First-principles data

At the DFT-r2SCAN level, a (110)-oriented fcc Ti surface (d_slab = 8.6 Å) shows a work function of 3.3 eV. In the lab, Ti (P63/mmc) shows a work function of 4.2 eV (photoelectric emission).
According to vdW-DF-cx, a two-dimensional (2D) nanosheet of VSe2 [P-3m1] (1L) has a work function of 5.1 eV. As measured, VSe2 (P-3m1) has a work function of 5 eV (film, 1 layer, 300 K, synchrotron photoemission).
At the DFT-r2SCAN level, the (001) surface of Pd [Fd-3m] (6.6 Å film) shows a work function of 4.9 eV. As measured, Pd (fcc, Fm-3m) has a work function of 5.12 eV.
At the DFT-PBE level, a two-dimensional (2D) nanosheet of HfSTe [P3m1] (4L) (remark: doubtful) shows a work function of 4.9 eV.
At the rev-vdW-DF2 level, a (10-10)-oriented ZrN surface [P6_3/mmc] (d_slab = 8.3 Å) shows a work function of 3.5 eV. In experiments on ZrN (Fm-3m), the work function is 3.9 eV.
According to MS2, the (0001) surface of hcp Ag [P63/mmc] (7.1 Å film) (remark: doubtful: the k-mesh, or the interpolation on it, may be too coarse) has a work function of 4.5 eV. In experiments on Ag (fcc, Fm-3m), the work function is 4.31 eV (thermionic).
At the DFT-r2SCAN level, a (11-20)-oriented AgInSn surface [P3m1] (d_slab = 8.7 Å) shows a work function of 4.2 eV.
At the DFT-r2SCAN level, a (0001)-oriented ThCd3 surface [P6_3/mmc] (d_slab = 4.9 Å) shows a work function of 3.9 eV.
According to DFT-PBE, the (001) surface of C54 TiSi2 [Fddd] (12.8 Å film) has a work function of 3.7 eV. In the lab, TiSi2 (Fddd) shows a work function of 3.95 eV.
At the DFT-HSE06 level, a (001)-oriented arsenopyrite-type RuSbS surface (d_slab = 8.6 Å) shows a work function of 4.9 eV.
According to DFT-PBE, the (010) surface of PdNiSi2 [Pmc21] (5.8 Å film) has a work function of 4.2 eV.
According to rSCAN, the (001) surface of MnGe [P213] (7.0 Å film) (remark: doubtful) has a work function of 4.5 eV.
According to DFT-PBE, a (010)-oriented Pt2AgCu4Al3 surface [Cm] (d_slab = 4.2 Å) has a work function of 4.6 eV.
At the DFT-PBEsol level, a (11-20)-oriented CoAg surface [P-6m2] (d_slab = 8.0 Å) shows a work function of 4.3 eV.
At the vdW-DF level, a (100)-oriented slab of CoCuAl (ca. 7 Å thick, outermost aluminum exchanged for tin) shows a work function of 4.2 eV.
At the DFT-PBEsol level, Sb-site Ti in a sheet of BiSbTe3 (site fraction 1/4) (remark: doubtful) shows a work function of 4.2 eV.
According to DFT-PBEsol, the (10-10) surface of W2Mo [P-3m1] (7.7 Å film) has a work function of 4.5 eV.
At the DFT-PBEsol level, a (0001)-oriented hcp Rh surface (d_slab = 4.4 Å) shows a work function of 5.3 eV. In experiments on Rh (Fm-3m), the work function is 4.9 eV (polycrystal, Richardson fit with A = 100, thermionic emission).
At the DFT-PBEsol level, a (110)-oriented Hf2CN surface [P4/mmm] (d_slab = 4.5 Å) shows a work function of 2.6 eV.
At the DFT-PBEsol level, the (010) surface of TiVSi4 [Amm2] (6.9 Å film) shows a work function of 4.6 eV.
According to vdW-DF, a (11-20)-oriented B2NP surface [R3m] (d_slab = 4.3 Å) has a work function of 5.6 eV.
According to DFT (LDA), the (101) surface of KNi2Se2 [I4/mmm] (7.4 Å film) has a work function of 3.8 eV.
At the DFT-PBEsol level, the (11-20) surface of ZnPbNP [P3m1] (5.7 Å film) shows a work function of 5.3 eV.
At the DFT-PBEsol level, a (111)-oriented slab of Ni (ca. 10 Å thick, outermost nickel exchanged for iron) shows a work function of 5.3 eV.